barium metaphosphate (BaP2O6) in P212121 by evGW0 from r²SCAN -> least direct gap by evGW0 9.36 eV
KAcNb2O6 in P4/mmm by DFT (r2SCAN) -> phonon-limited resistivity at 300 K along the best direction 22.63 μΩ cm, ratio of the highest to the lowest resistivity by direction 1.07, phonon-limited resistivity at 77 K by Ziman's formula in r2SCAN 2.30 μΩ cm, rise of the phonon-limited resistivity with temperature at 300 K in r2SCAN 0.435 % per K, Drude lifetime of the electrons at 300 K in r2SCAN 11.5 fs, plasma energy in r2SCAN 4.29 eV
Pd4Cu3In in P4/mmm by DFT (r2SCAN) -> net moment 0.00 μB per atom
NaBaBi in P-62m, temperature: 300 by Boltzmann equation in PET-MAD, on a structure that the potential relaxed and DFT didn't -> mean lattice thermal conductivity at 300 K by the Boltzmann equation in a learned potential 1.61 W/(m K), lattice thermal conductivity in its best direction at 300 K by the Boltzmann equation in a learned potential 2.04 W/(m K), lattice thermal conductivity in its worst direction at 300 K by the Boltzmann equation in a learned potential 1.39 W/(m K), ratio of the best direction's lattice thermal conductivity to the worst's at 300 K by the Boltzmann equation in a learned potential 1.47, mean lattice thermal conductivity with one isotope of each element at 300 K by the Boltzmann equation in a learned potential 1.61 W/(m K), mean width of the phonons, as a share of their frequency, at 300 K by the Boltzmann equation in a learned potential 1.7 %
CaRh6P4 in P-6m2 by DFT (r2SCAN) -> calculated band gap 0.00 eV
ScRu2Si2 in P4/nmm by DFT (r2SCAN) -> energy of formation -0.73 eV per atom
Zn4Be3Si3O12S in P-43n by hybrid DFT (HSE06) -> calculated least direct gap 5.90 eV
Pd4Pt5In2Sn in P4/mmm by DFT (r2SCAN) -> volume 16.1 Å³ per atom
AuCu3-type LuGa3 by linear response in PBEsol -> electron-phonon coupling λ 0.54 [observed: electron–phonon coupling constant 0.55 (cubic AuCu3-type, single crystal, by McMillan's formula, specific heat with McMillan inversion)]
Ba2LaNbO6 in C2/m by DFT (r2SCAN) -> density 6.18 g/cm³, cohesive energy 6.44 eV/atom
Cs2Na2BaSb2 in R-3m, element: Ba by r²SCAN+rVV10 -> lowest frequency by r2SCAN with dispersion forces among the optical phonons at the zone's centre and the waves that double the cell 23 cm⁻¹
CsYMo2O8 in P2/c by hybrid DFT (HSE06) -> energy of formation -2.46 eV per atom
Ti4InAlN2 in P-3m1 by DFT (r2SCAN) -> net moment 0.00 μB per atom
HoZn in Pm-3m by DFT (PBEsol) -> rise of pressure for each kelvin at fixed volume and 300 K by PBEsol 2.37 MPa/K, absolute value of the change of pressure for each kelvin at fixed volume and 300 K by PBEsol 2.37 MPa/K
CaSc2 in I4/mmm by DFT (r2SCAN) -> energy of formation 0.16 eV per atom
CdInBr3 in Pnma by r²SCAN+rVV10 -> energy of formation -0.89 eV per atom